DFT results

Crystal & Space group & System & Method & Remark & Result & expt. \\
\hline
BaSrPtI & P21/m & - & optB88-vdW & - & calculated energy band gap 0.00 eV & - \\
AgAl$_{3}$ & Cmcm & - & TPSS & - & electronic density of states near the Fermi level (within about 0.2 eV) 0.361 states/eV per atom & - \\
MgCu6In & P-6m2 & - & DFT-HSE06 & - & heat of formation -0.06 eV atom⁻¹ & - \\
La$_{4}$Cr$_{4}$SeS & C2/m & - & DFT-r2SCAN & not the ground state; doubtful & volumetric mass density 6.196 g/cm3; mean distance to the closest neighbouring atom 2.727 Å; unit-cell edge length a 17.64 Å; unit-cell parameter b 3.933 Å; c-axis length 6.813 Å; angle between the a and c axes of the conventional cell 97.44 deg & - \\
ZrRuZn$_{2}$ & P4/mmm & - & DFT-PBEsol & - & orientationally averaged ρλ figure of merit 9.001 10⁻¹⁶ Ω m²; resistivity–mean free path product in the basal plane 7.775 10⁻¹⁶ Ω m²; product of resistivity and electron mean free path along the c direction 13.15 10⁻¹⁶ Ω m²; ν$_{H}$ 0.375 & - \\
LuCu$_{4}$Ga & Cmmm & - & DFT-PBEsol & - & bulk resistivity at room temperature 9.7 micro-ohm cm & - \\
In$_{3}$Ga$_{2}$AlSb$_{6}$ & P$\bar{4}$m2 & - & DFT (LDA) & - & volume per atom 30.9 Å3/atom & - \\
CoGe$_{2}$ & C2/m & - & PET-OMat-S (machine-learned potential) & - & heat of formation -0.13 eV atom⁻¹ & - \\
Co$_{3}$Si & P6$_{3}$/mmc & +2.4% uniaxial deformation along [0001] & DFT-HSE06 & - & electronic density of states near the Fermi level (within about 0.2 eV) 0.492 states/eV per atom; energy difference ΔE with respect to the unstrained lattice 8.042 meV/atom; uniaxial stress (tension positive) 10.82 GPa & - \\
stannite Cu$_{2}$HgGeS$_{4}$ & I$\bar{4}$2m & - & GAM & - & volume per atom 21.4 Å3/atom & volume = 19.84 Å³/atom (diffraction) \\
Cd3HgZn3Se7 & R3m & - & Stillinger-Weber (force field) & - & isotropic shear modulus μ (Hill approximation) 28.11 GPa; Young's modulus (Voigt–Reuss–Hill average) 72.76 GPa; C$_{11}$ 107.3 GPa; C$_{12}$ 42.57 GPa; C$_{13}$ 35.02 GPa; C$_{33}$ 93.57 GPa & - \\
Ru$_{3}$Zn & P$\bar{6}$m2 & under biaxial strain of +2% in the (10$\bar{1}$0) plane, other dimensions fixed & DFT-r2SCAN & - & electronic density of states near the Fermi level (within about 0.2 eV) 0.579 states/eV per atom; average electron speed at the Fermi level 5.049 10⁵ m/s; energy difference ΔE with respect to the unstrained lattice 19.34 meV/atom; average in-plane stress (tensile positive) 10.77 GPa & - \\
LaGaSe2 & P21 & - & DFT-HSE06 & - & shortest Ga–neighbor distance in the first coordination shell 2.496 Å; longest center-to-vertex distance in the Ga coordination polyhedron 3.288 Å & - \\
SnSiGe$_{2}$ & R3m & under biaxial strain of -1.5% in the (0001) plane & GAM & - & volume per atom 25.9 Å3/atom & - \\
L12 TiPd$_{3}$ & Pm$\bar{3}$m & +3% uniaxial deformation along [111] & DFT-r2SCAN & - & energy difference ΔE with respect to the unstrained lattice 11.40 meV/atom; uniaxial stress (tension positive) 8.124 GPa & - \\
CaMgVI$_{6}$ & P312 & under biaxial strain of +1% in the (0001) plane & r2SCAN+rVV10 & - & calculated energy band gap 2.32 eV & - \\
CsBrF6 & R-3m & +1.5% biaxial strain in the (11-20) plane & r2SCAN+D4 & - & energy difference ΔE with respect to the unstrained lattice 0.626 meV/atom; average in-plane stress (tensile positive) 0.350 GPa & - \\
TaRu3Si2 & P4/mmm & - & PET-OMat-S (machine-learned potential) & - & bulk modulus K 241 GPa & - \\
wurtzite BeSe & - & - & PET-MAD-S 1.6+D3(BJ) (machine-learned potential) & - & heat of formation -0.92 eV atom⁻¹ & - \\
AgCd$_{2}$AlTe$_{4}$ & I$\bar{4}$2m & under biaxial strain of +3% in the (001) plane & PET-OMAD-S (machine-learned potential) & - & volume per atom 32.5 Å3/atom & - \\
Zr$_{5}$MoN$_{6}$ & P$\bar{3}$m1 & - & PET-OMAD-S (machine-learned potential) & - & heat of formation -1.69 eV atom⁻¹ & - \\
CuAgZnSiSTe$_{3}$ & P1 & - & optB88-vdW & - & heat of formation -0.19 eV atom⁻¹ & - \\
BaSrTlTaO$_{6}$ & F$\bar{4}$3m & - & r2SCAN+D3(BJ)-ATM & doubtful & hole effective mass m$_{h}$* harmonically averaged over directions 0.621 m₀ & - \\
InAlS$_{2}$ & Ima2 & - & DFT-r2SCAN & - & electron effective mass m* 0.35 m₀ & - \\
VMo$_{2}$CrO$_{6}$ & R3 & - & DFT-PBEsol & - & bulk modulus K 280 GPa & - \\
In6Si5 & R-3c & - & DFT-r2SCAN & - & volumetric mass density 5.232 g/cm3; mean distance to the closest neighbouring atom 2.603 Å; unit-cell edge length a 12.23 Å; c-axis length 12.19 Å; mean In-site bond distance (CN = 5) 2.794 Å & - \\
orthorhombic YInO$_{3}$ & - & under 6 GPa pressure & DFT-PBEsol & without LO-TO splitting & highest optical phonon frequency at Γ 638 cm^-1 & YInO3 (P63cm) at ambient pressure: highest zone-centre phonon = 611 cm⁻¹ (powder, 295 K, Raman) \\
Li$_{2}$Ca$_{2}$Br$_{5}$Cl & P1 & - & DFT-PBEsol & - & electron effective mass m* 0.34 m₀ & - \\
TiVSi & P4/nmm & uniaxial ε_[100] = +2%, ε$_{⊥}$ = 0 & DFT-r2SCAN & without LO-TO splitting & highest optical phonon frequency at Γ 405 cm^-1 & - \\
K2LiOCl & P4/mmm & - & PET-MAD-S 1.6 (machine-learned potential) & - & volume per atom 21.1 Å3/atom & - \\
Sc$_{2}$InP & C2/m & - & DFT-HSE06 & - & volume per atom 21.9 Å3/atom & - \\
Ca$_{3}$MgC$_{4}$N$_{8}$ & R$\bar{3}$m & - & DFT-PBEsol & - & C$_{33}$ 236.5 GPa; C$_{44}$ 6.75 GPa; highest Γ-point phonon frequency of the simulation cell 2102 cm^-1; mixing energy relative to MgCN$_{2}$ and CaCN$_{2}$ in the R$\bar{3}$m structure 17.96 meV/atom; ν$_{H}$ 0.376 & - \\